Computed values

| Compound | Space group | System | Method | Remark | Result | measured |
|---|---|---|---|---|---|---|
| orthorhombic ReTiSe<sub>4</sub> (rhenium titanium selenide) | Cmmm, orthorhombic | - | DFT-LDA | - | heat of formation -0.41 eV/atom | - |
| tetragonal YOF | - | on the lattice of PuOF | r²SCAN | - | calculated direct band gap 5.412 eV | unstrained YOF (R-3m): band gap = 7.2 eV (powder) |
| monoclinic Cd<sub>4</sub>Zn<sub>2</sub>S<sub>3</sub>Se<sub>3</sub> | C2/m, monoclinic | - | GGA-PBEsol | - | near-Fermi-level density of states (DOS, window half-width ≈ 0.4 eV) 0.208 states/eV per atom | - |
| alpha-TeO<sub>2</sub> | P4<sub>1</sub>2<sub>1</sub>2, tetragonal | +2% uniaxial strain along [001] | GGA-PBEsol | - | ΔE vs. the undeformed cell 1.812 meV per atom; σ (uniaxial, tension positive) 2.060 GPa | - |
| hexagonal Mo<sub>2</sub>Ga<sub>2</sub>C (molybdenum gallium carbide) | P6<sub>3</sub>/mmc, hexagonal | - | WC | doubtful: it includes the strain energy of another functional's geometry | heat of formation -0.21 eV/atom | - |
| orthorhombic intermetallic CoNi | Pmma, orthorhombic | at 20 GPa | GGA-PBEsol | - | length of lattice vector a 3.888 angstrom; b 2.381 angstrom; cell length c 4.188 angstrom; calculated density 10.08 g/cm3; mean nearest-neighbor separation 2.370 angstrom | - |
| monoclinic intermetallic Pt<sub>10</sub>CuNi | P2/m, monoclinic | - | mBEEF | - | near-Fermi-level density of states (DOS, window half-width ≈ 0.4 eV) 0.952 states/eV per atom; spin polarisation near the Fermi level -5.58 %; maximum site-projected spin moment 1.134 μB | - |
| orthorhombic intermetallic Fe<sub>4</sub>PtNi | Cmmm, orthorhombic | - | PBEsol+SOC | - | calculated bandgap 0.00 eV | - |
| orthorhombic C<sub>2</sub>H<sub>6</sub>Cl<sub>5</sub>TaTe | Cmc2<sub>1</sub>, orthorhombic | at 4 GPa | RS-DDH | - | calculated direct band gap 3.159 eV | - |
| tetragonal intermetallic ScPtPd<sub>2</sub> | P4/mmm, tetragonal | - | RPA@PBEsol | doubtful: it includes the strain energy of another functional's geometry | heat of formation -0.96 eV/atom | - |
| rhombohedral YFeO<sub>3</sub> (yttrium iron oxide) | R-3c, rhombohedral | - | GGA-PBEsol | - | near-Fermi-level density of states (DOS, window half-width ≈ 0.2 eV) 0.678 states/eV per atom; spin polarisation near the Fermi level -66.80 %; maximum site-projected spin moment 2.399 μB | - |
| Tl2SeCl4Br2 | I4/mmm | -3% biaxial strain in the (001) plane | PET-OMat-S (machine-learned potential) | - | ΔE vs. the undeformed cell 4.010 meV per atom; avg. in-plane stress (+ = tension) -0.764 GPa | - |